Computed values

formula; space group; system; experimental value; theory; remark; calculated band gap [eV]
rutile tin(IV) oxide; No. 136; input structure in space group 58, Pnnm; band gap = 3.8 eV (rutile, powder, UV-vis-NIR diffuse reflectance); hybrid DFT (HSE06); -; 2.0
Hf₂Pb₃C₃Sn₂; No. 160; in the unit cell of Ge₂Pb₃C₃Sn₂; -; DFT (r2SCAN); -; 0.0
Sr₃ZrSn₂O₉; No. 65; -; -; HSE06@PBE; -; 4.0
hafnium nitride bromide; -; nanosheet; -; DFT (PBE); -; 2.1
FeCoB₂; No. 119; -; -; DFT-LDA; -; 0.0
Zn₂SeTe; No. 187; -; ZnSe0.5Te0.5 (alloy, F-43m): band gap = 2.3 eV; HSEsol; -; 0.0
Sn3Si5; P-43m; -; -; DFT (PBE); -; 0.5
lanthanum yttriate; No. 156; -; -; hybrid DFT (HSE06); -; 5.6
germanium(II) selenide; -; nanosheet, biaxial in-plane strain ε = -3%; -; DFT (PBEsol); -; 0.5
WPtTe4; P2/m; -; -; r2SCAN+rVV10; -; 0.0
CdO; -; sheet, on the lattice of SnO; -; DFT (PBE); -; 0.4
ilmenite NaBiO3; R-3; -; band gap = 2.6 eV; DFT-LDA; -; 1.1
Hf₂Zr₃N₅; No. 166; -; -; optB86b-vdW; -; 0.0
GaAlN₂; No. 156; under biaxial strain of -2% in the (0001) plane; -; HSE06@PBE; -; 4.2
RbCdSb; No. 129; under biaxial strain of -1.2% in the (001) plane; -; PBE0; -; 0.0
SnGe₄; No. 160; -; -; hybrid DFT (HSE06); doubtful: the step to a band edge, which was taken from another method's bands, may not hold here; 0.0
A-type yttrium(III) oxide; No. 164; -; Y2O3 (Ia-3): band gap = 5.6 eV (approximate value); GW (G0W0 from PBE); -; 5.8
Ta2Nb5N7; C2/m; -; -; DFT (PBEsol); -; 0.0
GeSi₂; No. 8; -1% uniaxial strain parallel to [100]; -; DFT (PBEsol); -; 0.2
CdSnTe₂; No. 99; -; -; r2SCAN+rVV10; -; 0.0
In₂Ga₂AlN₅; No. 44; -; -; DFT (PBE); -; 0.6
Mo₂CoNiP₂; No. 189; pressurized to 4.5 GPa; -; RPBE; -; 0.0
Rb₂CuSbCl₆; No. 164; -; -; PBE+D4; -; 1.5
SnTeO4; Cmmm; -; -; HSE06@PBE; -; 1.5